BaTiO3 [Cmcm], at 4 GPa; DFT (r2SCAN); volume 12.9 Å³ per atom; vs experimental value: BaTiO3 (R3m) at ambient pressure: volume 12.83 Å³/atom (diffraction)
MnTe (manganese(II) telluride) [Fm3̄m], ferromagnetic order; DFT (PBE); volume 24.0 Å³ per atom; vs experimental value: MnTe (P63/mmc): volume 24.89 Å³/atom (diffraction)
L10 FeNi [P4/mmm], at p = 1.5 GPa; DFT (r2SCAN); volume 11.1 Å³ per atom; vs experimental value: FeNi (P4/mmm) at ambient pressure: volume 11.49 Å³/atom (diffraction)
Au₃Ag₄In₅ [P3m1]; PBE+D3(BJ); volume 20.3 Å³ per atom
ScAlN2O8 [C2]; DFT (PBE); volume 11.1 Å³ per atom
B1 indium(III) nitride; DFT (LDA); volume 12.4 Å³ per atom; vs experimental value: InN (P63mc): volume 15.39 Å³/atom (diffraction)
clausthalite (lead(II) selenide), at p = 0.5 GPa; DFT (PBEsol); volume 28.2 Å³ per atom; vs experimental value: PbSe (Fm-3m) at ambient pressure: volume 28.67 Å³/atom (298 K, diffraction)
ZrSiO4 [P-4m2]; MACE-MPA-0 (machine-learned potential); volume 10.6 Å³ per atom; vs experimental value: ZrSiO4 (I41/amd): volume 10.90 Å³/atom (diffraction)
t-hafnia, biaxial ε∥ = -1.2%, (001) plane; PET-MAD-S 1.6+D3(BJ) (machine-learned potential); volume 10.8 Å³ per atom; vs experimental value: unstrained HfO2 (P21/c): volume 11.53 Å³/atom (diffraction)
Zn₃S₂Se [I4̄m2]; PET-OMAD-S (machine-learned potential); volume 20.2 Å³ per atom
Li₂Sb₂O₃Te₃ [R3], [0001] axis strained uniaxially by -1%; DFT (PBEsol); volume 20.5 Å³ per atom
PbHgSSe [Pmm2]; DFT (PBE); volume 28.2 Å³ per atom
HfSiC₂ [P3m1], P3m1 ordering, 38% unlike pairs; DFT (PBEsol); volume 13.0 Å³ per atom
GeSi₃ [R3m], biaxial ε∥ = -1.5%, (0001) plane; Tersoff (force field); volume 20.2 Å³ per atom
SnSi₂CGe₂ [Cm]; PET-OMAD-S (machine-learned potential); volume 18.6 Å³ per atom
PbGe4 [I-4m2], +3.6% biaxial strain in the (001) plane; DFT (PBEsol); volume 27.1 Å³ per atom
AlB2N3 [P3m1], at 4 GPa; rev-vdW-DF2; volume 7.9 Å³ per atom
TiTa₂NbO₈ [C2/m]; DFT (PBE); volume 11.7 Å³ per atom
CoNi3Si8 [Cmmm], -3% uniaxial strain along [001]; DFT (PBE); volume 13.0 Å³ per atom
MnFePtNi [Pmm2], biaxial ε∥ = -1%, (001) plane; MACE-MPA-0 (machine-learned potential); volume 13.0 Å³ per atom
CdGeO2Br2 [Pmm2]; PBE+D3(BJ); volume 19.1 Å³ per atom
ZrTa₂Nb₂N₅ [I4/mmm]; DFT (r2SCAN); volume 11.0 Å³ per atom
W₄SeTe₇ [Pm], biaxial ε∥ = +4.5%, (001) plane; PBE+D3(BJ); volume 25.2 Å³ per atom
TaSi₇C₈ [R3m], [0001] axis strained uniaxially by +1.6%; PET-MAD-S 1.6 (machine-learned potential); volume 10.9 Å³ per atom
Cd₃Hg₃SeTe₅ [Cm]; DFT (PBEsol); volume 33.5 Å³ per atom
FeNiB2 [Amm2]; DFT (PBE); volume 8.0 Å³ per atom
beta-lithium antimonide; DFT (PBE); volume 17.6 Å³ per atom; vs experimental value: volume 17.75 Å³/atom (diffraction)
HfReSe₄ [P2/m]; PBE+D3(BJ); volume 20.9 Å³ per atom
hcp yttrium; PET-OMat-S (machine-learned potential); volume 32.9 Å³ per atom; vs experimental value: volume 33.01 Å³/atom (diffraction)
gamma titanium aluminide; DFT (PBE); volume 16.2 Å³ per atom
HfNbV₂S₈ [P2/m]; DFT (LDA); volume 17.4 Å³ per atom
Sb2Te3 [R-3m]; PET-OMat-S+D3(BJ) (machine-learned potential); volume 32.0 Å³ per atom; vs experimental value: volume 31.24 Å³/atom (diffraction)